[r2SCAN meta-GGA] NbNO (C2/m, no. 12): ρ = 5.032 g/cm³, avg. NN distance rNN = 1.925 angstrom, a = 13.06 angstrom, b-axis length = 3.851 angstrom, cell parameter along the c axis = 6.776 angstrom, conventional unit-cell parameter β = 107.8 deg
[r2SCAN meta-GGA] Sr4Pt2Cd6Al7Ga (I-42m, no. 121): ρ = 6.074 g/cm³, avg. NN distance rNN = 2.825 angstrom, mean Ga–neighbor distance (4 nearest neighbors) = 2.769 angstrom, mean Al–neighbor distance (4 nearest neighbors) = 2.668 angstrom
[DFT (PBEsol)] marcasite FeS2 (Pnnm, no. 58): ρ = 5.114 g/cm³, avg. NN distance rNN = 2.192 angstrom, a = 4.367 angstrom, b-axis length = 5.333 angstrom, cell parameter along the c axis = 3.344 angstrom, ⟨dNN⟩ for S = 2.192 angstrom [expt.: density = 4.9 g/cm³ (marcasite), a = 4.445, b = 5.425, c = 3.386 Å (diffraction, on the paper's own axes)]
[r2SCAN meta-GGA] Y6Cu4AgAu (I4/mmm, no. 139): ρ = 6.983 g/cm³, avg. NN distance rNN = 3.015 angstrom, a = 4.969 angstrom, cell parameter along the c axis = 21.04 angstrom, mean Au–neighbor distance (8 nearest neighbors) = 3.097 angstrom, mean Ag–neighbor distance (8 nearest neighbors) = 3.097 angstrom
[r2SCAN meta-GGA] Sr4NiPd3Se8 (C2/m): ρ = 5.465 g/cm³, avg. NN distance rNN = 2.604 angstrom, a = 15.31 angstrom, b-axis length = 7.003 angstrom, cell parameter along the c axis = 10.41 angstrom, conventional unit-cell parameter β = 132.2 deg
[r2SCAN meta-GGA] Ba3NbSn2O9 (P-3m1, no. 164): ρ = 6.699 g/cm³, avg. NN distance rNN = 2.220 angstrom, a = 5.909 angstrom, cell parameter along the c axis = 7.265 angstrom, mean Sn–neighbor distance (6 nearest neighbors) = 2.136 angstrom, mean Nb–neighbor distance (6 nearest neighbors) = 2.003 angstrom
[r2SCAN meta-GGA] SrPbTe2 (P-31m, no. 162): ρ = 6.185 g/cm³, avg. NN distance rNN = 3.327 angstrom, a = 8.034 angstrom, cell parameter along the c axis = 7.925 angstrom, mean Sr–neighbor distance (6 nearest neighbors) = 3.334 angstrom, mean Pb–neighbor distance (6 nearest neighbors) = 3.328 angstrom
[r²SCAN+rVV10] Mo3Ti2S5Se5 (Cm): ρ = 5.125 g/cm³, avg. NN distance rNN = 2.422 angstrom, a = 13.81 angstrom, b-axis length = 3.334 angstrom, cell parameter along the c axis = 13.24 angstrom, conventional unit-cell parameter β = 93.73 deg